Calculated properties

PBEsol on HSE06 bands + spin-orbit coupling gives MgCdS2 (P-4m2) an electron mobility averaged over all directions at 300 K of 248.2 cm² V⁻¹ s⁻¹, an in-plane (basal) electron mobility at 300 K of 250.6 cm² V⁻¹ s⁻¹, an electron mobility parallel to c at 300 K of 243.5 cm² V⁻¹ s⁻¹, a 300 K hole mobility μ_p, avg. over crystal directions of 19.10 cm² V⁻¹ s⁻¹, a mobility of holes parallel to the basal plane at T = 300 K of 20.15 cm² V⁻¹ s⁻¹ and a μ_h,c (300 K) of 17.01 cm² V⁻¹ s⁻¹.
HSE06 gives ScGa2AlN4 (I-4) a calculated minimum vertical band gap of 4.395 eV and a directional harmonic mean hole mass ⟨1/m_h*⟩⁻¹ of 2.611 mₑ.
DD-RSH-CAM predicts that MgSc2HfO6 (R-3) has a calculated minimum vertical band gap of 8.146 eV.
HSE06 gives Zn7Se6Te (R3m) a calculated minimum vertical band gap of 1.369 eV and a directional harmonic mean hole mass ⟨1/m_h*⟩⁻¹ of 0.336 mₑ.
r²SCAN predicts that hexagonal ZnV2N (P6_3/mmc, No. 194) (at the lattice parameters of Ti2ZnN) has a ρ(300 K) of 50 uOhm cm.
MACE-MPA-0 (machine-learned potential) gives tetragonal ZnFe2VN (P4/mmm, No. 123) (remark: not the ground state) a Hill shear modulus of 75.76 GPa, a VRH Young's modulus of 199.7 GPa, an elastic stiffness c11 of 278.1 GPa, an elastic stiffness c12 of 129.2 GPa, an elastic stiffness c13 of 108.9 GPa and an elastic stiffness c33 of 408.1 GPa.
HSEsol predicts that Mg2Hg3STe4 (R3m) has a calculated minimum vertical band gap of 0.234 eV.
r²SCAN predicts that rhombohedral Ga7P3As3Sb (R3m, No. 160) (remark: without LO-TO splitting) has a top zone-centre optical mode of 376 cm⁻¹.
HSE06 predicts that Zn2SnGeAs4 (I-4) has a calculated minimum vertical band gap of 0.877 eV.
optB86b-vdW predicts that MnCo3 (R-3m) has a magnetization M of 1.7 Bohr magnetons per atom. Experiment gives Co0.75Mn0.25 (alloy, Fm-3m) a saturation moment per atom of 0.5 μB (magnetisation).
r²SCAN predicts that monoclinic YLaO3 (P2/m, No. 10) has a mean high-frequency relative permittivity of 4.291 and a static refractive index n(0) averaged over directions of 2.071.
LDA predicts that beta-MoGe2 has a lowest optical phonon frequency at Γ (imaginary shown as negative) of 193.8 cm⁻¹.
PBEsol predicts that orthorhombic GaSe (Pnnm, No. 58) (remark: without LO-TO splitting) has a top zone-centre optical mode of 293 cm⁻¹. Experimentally, GaSe (ε, P-6m2) has a highest zone-centre phonon of 308 cm⁻¹ (298 K, A1' mode, Raman).
rSCAN predicts that tetragonal Al2Ru3Mo (P4/mmm, No. 123) (at the lattice parameters of MoRu3Si2) has a calculated VBM–CBM gap of 0.0 eV.
PBEsol predicts that cubic W2TiTa (Fm-3m, No. 225) has a ρ(300 K) of 11 uOhm cm.
SG4 predicts that orthorhombic TeO3 (Pnna, No. 52) has a calculated VBM–CBM gap of 1.5 eV. Experiment gives TeO3 (VF3-type rhombohedral (phase I, beta-TeO3), R-3c) a band gap of 3.25 eV (powder).
LDA gives rutile MgF2 (P4_2/mnm, No. 136) (+3% shear deformation between [001] and [110]) a calculated VBM–CBM gap of 7.1 eV. Measurements on unstrained MgF2 (P42/mnm) find a band gap of 12.0 eV.
PET-OMAD-S (machine-learned potential) gives cubic GaRhFeZr (F-43m, No. 216) (at p = 9 GPa) a lowest optical phonon frequency at Γ (imaginary shown as negative) of 205.9 cm⁻¹.
r²SCAN gives Mo (Im-3m) (+1% uniaxial strain along [110]) a mass per unit volume of 10.16 g cm⁻³, an average nearest-neighbor distance ⟨d_NN⟩ of 2.719 angstrom, a min. Mo–1NN distance of 2.719 angstrom, a largest Mo–ligand distance in the first coordination shell of 2.744 angstrom and a ⟨ε_⊥⟩ of -0.290 %. As measured, unstrained Mo (bcc, Im-3m) has a density of 10.2 g/cm³ (298 K).
HSE06 predicts that monoclinic Y6C3Se2S (C2/m, No. 12) has a formation energy of -1.4 eV per atom.
optB88-vdW gives BaRh2GaAs (I4mm) (-1% biaxial strain in the (100) plane) a mean atomic volume of 22 Å3/atom.
B3PW91 gives LuAsO4 (I41/amd) a calculated VBM–CBM gap of 6.0 eV.
Stillinger-Weber (force field) gives Hg4Se3Te (Amm2) a bulk elastic modulus of 49 GPa.
r²SCAN+SOC predicts that trigonal ordered SnS1.25Te0.75 (P3m1, No. 156) has a density of electronic states g(E) within roughly 0.4 eV on either side of the Fermi level of 0.314 states/eV per atom.
r²SCAN predicts that tetragonal AuLaSb2 (P4/nmm, No. 129) (remark: without LO-TO splitting) has a top zone-centre optical mode of 151 cm⁻¹.
OFR2 gives cubic SnNiPdTi (F-43m, No. 216) a mean atomic volume of 15 Å3/atom.
SevenNet-0+D3(BJ) (machine-learned potential) predicts that LiSr2BiO (P4/mmm) has an elastic stiffness c44 of 32.22 GPa, a Hill-averaged Poisson ratio of 0.270, a longitudinal wave velocity of the polycrystalline aggregate of 3.844 km/s, a transverse sound velocity v_t of the polycrystalline aggregate of 2.159 km/s and a Debye temperature Θ_D from the average sound velocity of 249.4 K.
HSE06+D3(BJ) gives ZrSnS4 (P2/m) (remark: without LO-TO splitting) a top zone-centre optical mode of 353 cm⁻¹.
r²SCAN+D3(BJ)-ATM predicts that tetragonal InLi2I3 (P-4m2, No. 115) (at p = 4 GPa) has a lowest optical phonon frequency at Γ (imaginary shown as negative) of 20.95 cm⁻¹, a mean high-frequency relative permittivity of 4.845, a static refractive index n(0) averaged over directions of 2.201 and an optical birefringence (extraordinary minus ordinary) of -0.136.
PET-OMat-S (machine-learned potential) predicts that Cu3Ni3Sn2 (Fmmm) has a formation energy of -0.1 eV per atom.
r²SCAN predicts that cubic NbGaO4 (F-43m, No. 216) (remark: doubtful) has a CBM effective mass of 0.81 mₑ.
PBEsol predicts that orthorhombic Zn3Te2O (Cmc2_1, No. 36) has a formation energy of -0.7 eV per atom.